DFT results

MACE-MPA-0 (machine-learned potential) gives monoclinic TiZrO4 (space group #13) ((010)-plane biaxial strain: +2%) an energy relative to the unstrained cell of 6.557 meV/atom and a mean in-plane stress, positive in tension of 3.919 GPa.

DFT (LDA) gives ScAl3N4 (space group P3m1) a hole mass (harmonic mean over directions) of 1.333 m_e.

PBE+D3(BJ) gives CdSnMgO3 (space group P4mm) (at 4 GPa) a calculated band gap of 1.04 eV.

PET-OMat-S (machine-learned potential) predicts that TaW4 (space group C2/m) has a bulk modulus of 273 GPa.

DFT-PBE gives monoclinic Nb2TaSrC6 (space group #8) a calculated band gap of 0.00 eV.

DFT-PBEsol gives rhombohedral ScLuO3 (space group #160) a lowest optical phonon at the zone centre (negative if imaginary) of 120.8 cm⁻¹.

DFT-r2SCAN gives orthorhombic K2TeOF4 (space group #63) a formation energy of -2.48 eV/atom.

SevenNet-l3i5 (machine-learned potential) gives orthorhombic Nb2CN (space group #25) a volume of 11.3 Å³/atom.

PBEsol+D3 gives CsCl-type CsBr (space group Pm-3m) (at 3 GPa) a volume of 33.1 Å³/atom.

MACE-MPA-0 (machine-learned potential) gives rhombohedral Cd4SSeTe2 (space group #160) a formation energy of -0.53 eV/atom.

DFT-PBEsol predicts that tetragonal VZrN2 (space group #123) has a formation energy of -1.41 eV/atom.

PET-OMat-S (machine-learned potential) gives tetragonal WO3 (space group #113) ((001)-plane biaxial strain: +1%) (remark: doubtful) a volume of 14.6 Å³/atom. In experiments on unstrained WO3 (P21/c), the volume is 13.22 Å³/atom (diffraction).

DFT-PBEsol gives monoclinic AlGaInP3 (space group #8) (under uniaxial strain of +1% in the [010] direction, other dimensions fixed) a calculated band gap of 1.46 eV.

DFT-PBEsol gives trigonal MnSnSr2O6 (space group #164) (remark: not the ground state) a density of 5.329 g/cm³, a mean distance to the nearest neighbour of 2.053 Å, a lattice constant a of 5.544 Å, a lattice constant c of 5.209 Å and a mean distance from the Sn site to its 6 nearest neighbours of 2.084 Å.

DFT-PBEsol gives MgZnTe2 (space group P-4m2) a bulk modulus of 43 GPa.

DFT-PBE predicts that Ag3Cu3N2 (space group P-4m2) (+0.75% uniaxial strain along [110]) has a hole mass (harmonic mean over directions) of 0.271 m_e, an energy relative to the unstrained cell of 0.123 meV/atom and a uniaxial stress, positive in tension of 0.341 GPa.

DFT (LDA) gives monoclinic CrMoC2S2 (space group #10) (remark: doubtful: it includes the strain energy of another functional's geometry) a formation energy of 0.31 eV/atom.

DFT-PBEsol predicts that rhombohedral Ga4In3P7 (space group #160) ((0001)-plane biaxial strain: -1.5%) has an energy relative to the unstrained cell of 5.321 meV/atom and a mean in-plane stress, positive in tension of -2.519 GPa.

DFT-r2SCAN gives HfZrMo2N4 (space group Pmm2) a volume of 10.9 Å³/atom.

DFT-PBEsol gives rhombohedral HfSrP2 (space group #166) a calculated band gap of 0.00 eV.

DFT-PBE predicts that GaAs (space group F-43m) (on the lattice of GaP) has a calculated band gap of 1.21 eV. Measurements on unstrained GaAs (F-43m) find a band gap of 1.42 eV (300 K, bulk).

DFT-r2SCAN predicts that Ni3Pt (space group Pm-3m) (on the lattice of Ni3Fe) has a density of states within about 0.2 eV of the Fermi level of 1.154 states/eV per atom, a spin polarisation near the Fermi level of -73.18 % and a largest spin moment on one atom of 0.793 μB.

DFT-PBE gives BaSnN2C2S2Cl2 (space group Pm) (+0.8% biaxial strain in the (001) plane) (remark: doubtful) a hole mass (harmonic mean over directions) of 0.999 m_e.

MACE-MPA-0 (machine-learned potential) gives Cs2LiIrC6N6 (space group Fm-3m) (+3.6% biaxial strain in the (001) plane, other dimensions held) an energy relative to the unstrained cell of 10.92 meV/atom and a mean in-plane stress, positive in tension of 1.945 GPa.

SevenNet-l3i5 (machine-learned potential) predicts that AuNiPdSn (space group P3m1) has an elastic constant C44 of 11.43 GPa, a Poisson's ratio (Hill average) of 0.446, a longitudinal speed of sound in a polycrystal of 3.217 km/s, a transverse speed of sound in a polycrystal of 1.004 km/s and an elastic Debye temperature of 127.7 K.

DFT-PBEsol predicts that monoclinic Co2FeMn (space group #10) (+2.4% (010) biaxial strain, out-of-plane dimension fixed) has a mean Fermi velocity of 2.569 10⁵ m/s, a spin polarisation near the Fermi level of -3.21 %, a largest spin moment on one atom of 2.570 μB and a mean in-plane stress, positive in tension of 9.195 GPa.

DFT-PBEsol predicts that Ti2FePt3 (space group R-3m) (remark: doubtful) has a density of 13.36 g/cm³, a mean distance to the nearest neighbour of 2.607 Å, a lattice constant a of 5.190 Å, a lattice constant c of 11.78 Å and a mean distance from the Ti site to its 16 nearest neighbours of 3.002 Å.

LAK gives AlSb a shear modulus (Hill average) of 33.82 GPa, a Young's modulus (Hill average) of 83.50 GPa, an elastic constant C11 of 84.63 GPa, an elastic constant C12 of 36.26 GPa and an elastic constant C44 of 42.35 GPa. Experimentally, it has a shear modulus of 31.9 GPa, a Young's modulus of 79.4 GPa (zincblende, isotropic polycrystal average), a C11 of 89.39 GPa (sphalerite, 300 K, ultrasonic wave propagation), a C12 of 43.4 GPa (cubic) and a C44 of 41.55 GPa (sphalerite, 300 K, ultrasonic wave propagation).

DFT-PBEsol gives orthorhombic HfLaNO2 (space group #24) a hole mass (harmonic mean over directions) of 1.148 m_e.

DFT-PBEsol predicts that Al6P4SbAs (space group Pm) (remark: doubtful) has an electron effective mass of 0.30 m_e.

DFT-r2SCAN predicts that rhombohedral LiOH (space group #160) (-3% uniaxial deformation along [0001]) (remark: without LO-TO splitting) has a highest zone-center phonon of 3717 cm-1. Experimentally, unstrained LiOH (P4/nmm) has a highest zone-centre phonon of 3678 cm⁻¹ (powder, infrared absorption).

PET-OMat-S (machine-learned potential) gives tetragonal Co6WTa (space group #123) (-1.2% uniaxial deformation along [110]) a volume of 11.7 Å³/atom.